Experiment gives CdS (P63mc) a formation enthalpy of -161.9 kJ/mol (greenockite, 298.15 K). At the RPBE level, wurtzite CdS (P63mc) shows an E_form of -0.65 eV/atom.

In experiments on SnGa4Se7 (Pc), a = 7.577, b = 6.666, c = 13.023 Å (293 K, X-ray diffraction, on the paper's own axes). At the AM05 level, monoclinic SnGa4Se7 (Pc) shows a unit-cell edge length a of 7.620 angstrom, a unit-cell parameter b of 6.742 angstrom, a c-axis length of 13.150 angstrom and a beta of 106.34 deg.

Measurements on Rb2TeBr6 (Fm-3m) find a = 10.774 Å (synchrotron powder X-ray diffraction). According to vdW-DF3-opt2, vacancy-ordered double perovskite Rb2TeBr6 has a unit-cell edge length a of 10.674 angstrom.

According to r2SCAN, LaCuOSe (P4/nmm) has an energy of cohesion of 5.52 eV/atom.

When PbF2 (Fm-3m) is measured, the volume is 17.38 Å³/atom (diffraction). At the B3LYP level, beta-PbF2 shows an average volume per atom of 18.0 Å³ per atom.

In the lab, VPbO3Cl (Pnma) shows a band gap of 2.25 eV (powder, diffuse reflectance). According to revPBE+D3, orthorhombic VPbO3Cl (Pnma) has a calculated E_gap of 2.13 eV.

According to PBEsol, Ce3Ga3Ge2O10S3 (P-62c) has a unit-cell edge length a of 10.063 angstrom and a c-axis length of 7.328 angstrom.

In experiments on Al (Fm-3m), the volume is 16.60 Å³/atom (diffraction). According to r2SCAN, fcc Al has an average volume per atom of 15.8 Å³ per atom.

As measured, CoSi (P213) has a C44 of 118.5 GPa (single crystal, 6.5 K, sound velocities). At the LDA level, B20 CoSi (P213) shows a single-crystal elastic constant C33 of 427 GPa, a single-crystal elastic constant C44 of 136 GPa and a single-crystal elastic constant C66 of 136 GPa.

According to B3LYP, cubic Bi12GeO20 (I23) has an ε_inf of 5.13.

According to r2SCAN+D3, double perovskite TiMgLa2O6 has an E_form of -3.62 eV/atom.

In experiments on SiB6 (phase not stated), the formation enthalpy is -0.173 eV/atom. According to HSE06, cubic SiB6 (Pm-3m) has an E_form of 0.50 eV/atom.